Simulation summary

NaBa$_{3}$SrSiS$_{4}$ [I-4] by r²SCAN → theoretical density 3.71 g/cm3, E$_{hull}$ (compound itself excluded from the hull) 44 meV/atom, E$_{coh}$ 4.47 eV atom⁻¹
AgCu2O4 [P21/c], (11-1) surface by r²SCAN → F adsorption energy (r2SCAN) 0.60 eV
Mo$_{8}$Si$_{15}$As [P4mm], As at infinite dilution by r²SCAN → dopant heat of solution ΔH$_{sol}$ 0.45 eV, E$_{sol}$(dopant) at the solubility limit 0.70 eV, volume change per dopant atom 2.8 Å^3
Ag2S [Cmcm] by r2SCANh → average volume per atom 20.6 Å3/atom; vs observed: Ag2S (P21/c): volume 17.97 Å³/atom (diffraction)
AgInTe$_{2}$ [Pna2$_{1}$] by r2SCAN+rVV10 → theoretical density 5.91 g/cm3, E$_{hull}$ (compound itself excluded from the hull) 5 meV/atom, E$_{coh}$ 3.01 eV atom⁻¹; vs observed: AgInTe2 (I-42d): cohesive energy 2.68 eV per atom (heat of atomization); AgInTe2 (chalcopyrite, I-42d): density 6.12 g/cm³ (X-ray)
LiCu$_{4}$Sn [F-43m], face: (1 0 0) by a learned potential, on slabs that it relaxed and DFT didn't → mean surface energy γ of the equilibrium morphology (slabs relaxed by ML force field, not by DFT) 1.39 J m-2, Wulff area fraction of the main facet family from slabs relaxed with a machine-learning potential but not with DFT 25 %, equilibrium morphology flatness from MLFF-optimised slabs without DFT re-optimisation 1, equilibrium crystal shape (ECS) elongation from MLFF-relaxed slabs without DFT relaxation 1, ECS sphericity from MLFF-relaxed slabs without DFT relaxation 0.98, {100} contribution to the surface area of the equilibrium crystal shape (ECS), from slabs optimized with an ML potential rather than DFT 21 %
HgZn$_{2}$BeTe$_{4}$ [P-4m2] by r2SCAN+rVV10 → B$_{0}$ 52 GPa
Li$_{2}$CO$_{3}$·H$_{2}$O (100) [P2$_{1}$/c] by r2SCAN+rVV10 → ionization potential (semilocal DFT) 4.05 eV, semilocal electron affinity χ = E$_{vac}$ − E$_{C}$ -2.04 eV
GaSb$_{2}$S$_{4}$Cl [P2$_{1}$/m] by r2SCAN+rVV10 → theoretical density 3.88 g/cm3, E$_{hull}$ (compound itself excluded from the hull) 39 meV/atom, E$_{coh}$ 3.33 eV atom⁻¹
TaNbC [Pmc2$_{1}$], neutral carbon vacancy (V$_{\mathrm{C}}$), C-rich by r²SCAN → formation energy 3.29 eV
Zr19N20 [R3m] by r²SCAN → calculated band gap 0.00 eV
RbAlO$_{2}$ [I-42d] by r²SCAN → B$_{0}$ 76 GPa
ZrSiO [P4/nmm] by PBEsol → shear modulus of elasticity 120 GPa, elastic modulus (E) 296 GPa
LiGaZrSn$_{2}$Ta$_{2}$O$_{13}$ [C222$_{1}$] by HSE06 → total magnetic moment per atom 0.00 Bohr magnetons per atom
RhAuSn$_{2}$ (010) [P2$_{1}$/m] by RPA, on RPBE's structures → E$_{ads}$^RPA(CO) -1.13 eV
ThP2O7 [Pca21] by r²SCAN → total magnetic moment per atom 0.00 Bohr magnetons per atom
Hf3VC4 [C2/m] by r²SCAN → total magnetic moment per atom 0.00 Bohr magnetons per atom
Ni$_{4}$In$_{2}$RhSbO$_{12}$ (0001) [R3], slab: large by r²SCAN → OOH adsorption energy (r2SCAN) 4.02 eV
SrFeN2 [P-1] by r2SCAN+rVV10 → calculated band gap 0.31 eV
Ru$_{2}$AlGe$_{2}$ (110) [I4/mmm] by r²SCAN → workfunction 4.84 eV
Zr2TaSn2C2 [P-3m1], (0001) surface by the study of adsorption in HSE06 (starting from r2SCAN's structures) → ΔE_H* (HSE06) 0.02 eV
Pt$_{3}$Cu$_{2}$Au$_{3}$B [P-62m] by r²SCAN → average volume per atom 14.3 Å3/atom
RbKSi$_{2}$ [P23] by r2SCAN, harmonic → r2SCAN wavenumber of the lowest Γ-point optical phonon (negative when imaginary) 31 cm-1, r2SCAN frequency of the highest-lying Γ phonon before the LO-TO correction 494 cm-1, lowest r2SCAN vibrational frequency among modes that double the unit cell (negative for an imaginary mode) 36 cm-1, largest imaginary phonon frequency (r2SCAN, given as negative, 0 if none) 0 cm-1, highest frequency in the r²SCAN phonon dispersion 494 cm-1, r2SCAN phonon frequency averaged over all modes 159 cm-1
Mg$_{2}$ZnBN$_{3}$ [P6$_{3}$/mmc] by r²SCAN → theoretical density 3.28 g/cm3, E$_{hull}$ (compound itself excluded from the hull) 6 meV/atom, E$_{coh}$ 4.50 eV atom⁻¹